{"formula": "In3AlP4", "sg": "#166", "case": "external pressure of 6 GPa", "xc": "DFT (PBEsol)", "volume per atom [A^3/atom]": 18.1}
{"formula": "PdNi2Cd", "sg": "P4/mmm", "xc": "DFT (PBEsol)", "volume per atom [A^3/atom]": 13.5}
{"formula": "Mn7CuN2", "sg": "P4/mmm", "xc": "DFT (PBEsol)", "remark": "doubtful: the cell isn't fully relaxed", "magnetic moment [μ_B/atom]": 0.40}
{"formula": "ScPd2Sb", "sg": "Fm-3m", "xc": "MN15-L", "average DOS within approximately ±0.4 eV of the Fermi level [states/eV per atom]": 0.279}
{"formula": "Ni2AuAgSn4", "sg": "#10", "xc": "r2SCAN+rVV10", "volume per atom [A^3/atom]": 19.3}
{"formula": "As3N5", "sg": "#15", "case": "external pressure of 20 GPa", "xc": "HSE06 hybrid DFT", "effective mass of electrons [m_e]": 0.35}
{"formula": "U2Ir2In", "sg": "#127", "xc": "r2SCAN meta-GGA", "magnetic moment [μ_B/atom]": 0.77}
{"formula": "Pb5S2SeTe2", "sg": "#107", "case": "+0.8% (110) biaxial strain", "xc": "r2SCAN meta-GGA", "volume per atom [A^3/atom]": 31.7}
{"formula": "FePt2Ag", "sg": "#123", "xc": "DFT (PBEsol)", "E_f [eV per atom]": -0.12}
{"formula": "NpSn3", "sg": "#221", "case": "+1.5% (001) biaxial strain", "xc": "r2SCAN meta-GGA", "average DOS within approximately ±0.4 eV of the Fermi level [states/eV per atom]": 0.794, "maximum site-projected spin moment [μ_B]": 3.973, "strain energy [meV per atom]": 2.855, "mean in-plane normal stress in the tension-positive convention [GPa]": 1.136, "experimental value": "unstrained NpSn3 (AuCu3 type, Pm-3m): ordered moment = 0.3 μB (for Np, Mössbauer resonance)"}
{"formula": "baddeleyite-type HfO2", "case": "+3% shear deformation between [010] and [001]", "xc": "DFT (PBEsol)", "strain energy [meV per atom]": 3.294, "shear stress component [GPa]": 3.101}
{"formula": "Pt2Cu3Ga2", "sg": "#160", "case": "uniaxial [0001] strain of +3%, laterally clamped", "xc": "r2SCAN meta-GGA", "average DOS within approximately ±0.2 eV of the Fermi level [states/eV per atom]": 0.393, "strain energy [meV per atom]": 9.883, "uniaxial stress σ (positive in tension) [GPa]": 7.426}
{"formula": "Fe7GaN2", "sg": "P4/mmm", "xc": "PET-OMat-S (machine-learned potential)", "elastic constant C44 [GPa]": 38.60, "νH": 0.336, "polycrystalline longitudinal sound velocity [km/s]": 5.249, "S-wave velocity of the polycrystalline material [km/s]": 2.610, "elastic Debye temperature θD [K]": 394.4}
{"formula": "WInOBr4", "sg": "#12", "case": "-4.5% biaxial strain in (100), no Poisson relaxation", "xc": "rev-vdW-DF2", "mean nearest-neighbour distance [angstrom]": 2.416, "smallest first-neighbour distance of tungsten [angstrom]": 1.818, "first-shell W bond distance (max.) [angstrom]": 1.818}
{"formula": "Al5NAs2Sb2", "sg": "#8", "xc": "r2SCAN meta-GGA", "average DOS within approximately ±0.2 eV of the Fermi level [states/eV per atom]": 0.064}
{"formula": "Co3PtPd", "sg": "R3m", "case": "spins alternating (11-20) planes", "xc": "r2SCAN+rVV10", "magnetic moment [μ_B/atom]": 0.00}
{"formula": "Hf3Zr5C4S2O2", "sg": "Pm", "xc": "DFT (PBEsol)", "cell length a [angstrom]": 5.759, "b-axis length [angstrom]": 3.317, "c [angstrom]": 11.50, "ρ [g cm⁻³]": 8.708, "mean nearest-neighbour distance [angstrom]": 2.319, "conventional unit cell angle β [degrees]": 99.71}
{"formula": "SrB2O4", "sg": "#66", "xc": "HSE06 hybrid DFT", "lowest photon energy hν with α ≥ 10 μm⁻¹ [eV]": 9.889, "reflectance R at λ = 589 nm [%]": 5.747, "n(589 nm)": 1.631, "imaginary part of the refractive index at 589 nm": 0.000, "n(193 nm)": 1.755, "imaginary part of the refractive index at 193 nm": 0.000, "experimental value": "SrB2O4 (Pbcn): refractive index = 1.66 (powder, at 589 nm, greatest principal value, grain immersion)"}
{"formula": "NbSiSe", "sg": "#129", "xc": "HSE06+D3(BJ)", "remark": "doubtful: it includes the strain energy of another functional's geometry", "E_f [eV per atom]": -0.80}
{"formula": "Ca3MgZn2N2As2", "sg": "#6", "xc": "DD-r2SCANH", "calculated lowest direct band-gap energy E_dir [eV]": 1.335, "median optical transition energy E_med [eV]": 4.609}
{"formula": "Ba2GeSe2S2", "sg": "#11", "xc": "HSE06 hybrid DFT", "E_f [eV per atom]": -1.56}
{"formula": "MgSiO3 post-perovskite", "sg": "Cmcm", "case": "+1.2% uniaxial strain along [100]", "xc": "DD-RSH-CAM", "calculated lowest direct band-gap energy E_dir [eV]": 8.840, "experimental value": "unstrained MgSiO3 (enstatite, Pbca): band gap = 8.8 eV (300 K, normal-incidence specular reflectance)"}
{"formula": "CaAu5Ga2", "sg": "Immm", "xc": "HSE06 hybrid DFT", "average DOS within approximately ±0.2 eV of the Fermi level [states/eV per atom]": 0.339}
{"formula": "CsAlAsH", "sg": "#156", "case": "+2.4% biaxial strain in (0001), no Poisson relaxation", "xc": "DFT-LDA", "reciprocal of the direction-averaged inverse hole effective mass [m_e]": 1.444, "strain energy [meV per atom]": 8.284, "mean in-plane normal stress in the tension-positive convention [GPa]": 2.438}
{"formula": "BeMg2SeTe2", "sg": "Imm2", "xc": "mBJ", "calculated Eg [eV]": 2.58}
{"formula": "CoNi2Ge", "sg": "#123", "xc": "r2SCAN+rVV10", "remark": "doubtful", "volume per atom [A^3/atom]": 11.2}
{"formula": "MoCrPt6", "sg": "#123", "xc": "SevenNet-l3i5 (machine-learned potential)", "elastic constant C44 [GPa]": 98.53, "νH": 0.349, "polycrystalline longitudinal sound velocity [km/s]": 4.262, "S-wave velocity of the polycrystalline material [km/s]": 2.050, "elastic Debye temperature θD [K]": 275.8}
{"formula": "Ge3Si4C3", "sg": "R3m", "case": "at 1.5 GPa", "xc": "DFT (PBEsol)", "average DOS within approximately ±0.2 eV of the Fermi level [states/eV per atom]": 0.182}
{"formula": "Na2MnF6", "sg": "#162", "case": "FM", "xc": "r2SCAN+rVV10", "magnetic moment [μ_B/atom]": 0.33}
{"formula": "ZnCd3Ta2Pd18", "sg": "#107", "xc": "r2SCAN meta-GGA", "ρ [g cm⁻³]": 11.99, "mean nearest-neighbour distance [angstrom]": 2.743, "cell length a [angstrom]": 5.571, "c [angstrom]": 23.92, "mean distance between the zinc site and the 12 closest atoms [angstrom]": 2.793}
{"formula": "ScNb2Al4", "sg": "I4/mmm", "xc": "HISS", "calculated Eg [eV]": 0.00}
{"formula": "PbGeSi3", "sg": "#44", "case": "in the SnGeSi3 lattice", "xc": "WC", "average DOS within approximately ±0.2 eV of the Fermi level [states/eV per atom]": 0.038}